DFT results

formula; space group; case; experimental value; method; remark; result
BC2N; P2221; -0.8% biaxial strain in the (010) plane; -; PBEsol; -; "longest distance from N to its first shell of neighbours 1.576 Å; strain normal to the (010) plane 0.258 %"
moly disulfide (MoS2); -; sheet; -; PBE; -; "mean distance to the nearest neighbour 2.412 Å; height between the outermost atoms 3.125 Å; lattice constant a 3.184 Å; mean distance from the Mo site to its 6 nearest neighbours 2.412 Å"
SnGeO4; -; sheet, -0.8% uniaxial strain along a shortest lattice vector; -; PET-MAD-S 1.6 (machine-learned potential); without LO-TO splitting; highest zone-center phonon 637 cm⁻¹
HfCoGa; P-62m; -; -; rSCAN; -; density of states within about 0.2 eV of the Fermi level 0.633 states/eV per atom
wurtzite gallium monoarsenide; P63mc; -; GaAs (cubic, F-43m): bulk modulus 75 GPa; SevenNet-l3i5+D3(BJ) (machine-learned potential); -; bulk modulus 63 GPa
anhydrite II (anhydrous calcium sulfate); -; biaxially strained by -3% in the (010) plane; unstrained CaSO4 (Cmcm): volume 12.73 Å³/atom (diffraction); LDA; -; volume 11.7 Å³ per atom
CoCrO4; Pnma; -; -; PBEsol; -; longest distance from Cr to its first shell of neighbours 1.730 Å
thortveitite-type indium digermanate; -; -2.4% [001] uniaxial strain; unstrained In2Ge2O7 (C2/m): volume 12.73 Å³/atom (300 K, diffraction); PBEsol; -; volume 12.9 Å³ per atom
tungstenite (tungsten(IV) sulfide); P63/mmc; biaxially strained by +1.5% in the (0001) plane; WS2 (single-layer 2H, P63/mmc): hole mass 0.45 m_e (monolayer, doped, 85 K, ARPES); rVV10; -; "hole mass (harmonic mean over directions) 0.626 m_e; energy relative to the unstrained cell 6.939 meV/atom; mean in-plane stress, positive in tension 3.891 GPa"
L12 Pd3Pt; Pm-3m; -; -; PBE; -; "density 13.91 g/cm³; mean distance to the nearest neighbour 2.789 Å; lattice constant a 3.945 Å; mean distance from the Pd site to its 12 nearest neighbours 2.789 Å"
CePbCuO4; I4mm; -; -; r2SCAN; -; density of states within about 0.2 eV of the Fermi level 0.113 states/eV per atom
Al4SeS3; P3m1; -; -; PBE+D3(BJ); -; "elastic constant C13 9.79 GPa; elastic constant C33 38.78 GPa; elastic constant C44 9.07 GPa; Poisson's ratio (Hill average) 0.249"
MoCrNi2; P4/mmm; -; -; LAK; doubtful; "density of states within about 0.2 eV of the Fermi level 0.996 states/eV per atom; mean Fermi velocity 3.068 10⁵ m/s"
cubic LaAlO3; Pm-3m; +1.5% biaxial strain in the (111) plane; -; PET-MAD-S 1.6 (machine-learned potential); -; "energy relative to the unstrained cell 6.627 meV/atom; mean in-plane stress, positive in tension 6.461 GPa"
rock-salt zirconium(III) nitride; Fm-3m; pressurized to 2.5 GPa; ZrN (Fm-3m): plasma energy 8.08 eV (film, Drude-Lorentz fit to a published dielectric function); PBEsol; -; "density of states within about 0.2 eV of the Fermi level 0.325 states/eV per atom; mean Fermi velocity 10.38 10⁵ m/s; Drude plasma energy (mean over directions) 8.981 eV; resistivity times mean free path, ρλ (mean over directions) 6.544 10⁻¹⁶ Ω m²"
ScCdInO4; R3m; biaxially strained by +0.8% in the (0001) plane; -; AM05; -; volume 14.0 Å³ per atom
Ruddlesden–Popper Ba3Sn2O7; -; -; -; PBE; -; bulk modulus 109 GPa
In5AlP5As; P3m1; +1.6% [1-100] uniaxial strain; -; GFN1-xTB (tight binding); -; "energy relative to the unstrained cell 1.348 meV/atom; uniaxial stress, positive in tension 1.081 GPa"
Cs2LiVO4; Cmc21; biaxially strained by -1% in the (001) plane; -; PBE+U; -; electron effective mass 3.76 electron masses
Heusler Co2FeSi; -; -; -; r2SCAN; doubtful; volume 11.1 Å³ per atom
NbW3S8; Pmm2; +1.2% uniaxial strain along [001]; -; r2SCAN+rVV10; -; density of states within about 0.4 eV of the Fermi level 0.215 states/eV per atom
IrSi; P213; -; -; PBE; -; lowest optical phonon at the zone centre (negative if imaginary) 111.6 cm⁻¹
TmFe4As2; P42/mnm; -; -; PBE; -; volume 14.2 Å³ per atom
tungsten triselenide (WSe3); Imma; -; -; PBEsol; -; "density 7.772 g/cm³; mean distance to the nearest neighbour 2.468 Å; lattice constant a 7.014 Å; lattice constant b 8.705 Å; lattice constant c 5.890 Å; mean distance from the Se site to its 2 nearest neighbours 2.471 Å"
YInGa2N4; R3m; -; -; optB88-vdW; doubtful: it includes the strain energy of another functional's geometry; formation energy -0.44 eV per atom
Ga2Al3P4As; R3m; -; -; GFN1-xTB (tight binding); -; volume 21.9 Å³ per atom
Ti5Ge3; P63/mcm; -3% uniaxial strain along [1-100]; -; r2SCAN; -; density of states within about 0.4 eV of the Fermi level 0.650 states/eV per atom
CsCl-type MgLa; -; biaxially strained by -3% in the (001) plane; -; PET-OMAD-S (machine-learned potential); -; "energy relative to the unstrained cell -1.139 meV/atom; mean in-plane stress, positive in tension 0.076 GPa"
FeO; Fm-3m; -; -; r2SCAN; -; magnetic moment 2.00 μB per atom
Na2O; Pn-3m; on the lattice of Ag2O; -; HSE06; -; calculated band gap 1.97 eV
Mg2Zn5O7; Cm; biaxially strained by +2.4% in the (001) plane; -; PBEsol; -; calculated smallest direct gap 1.129 eV
Sn2Bi2Te5; Cm; -; -; PET-MAD-S 1.6 (machine-learned potential); -; volume 35.4 Å³ per atom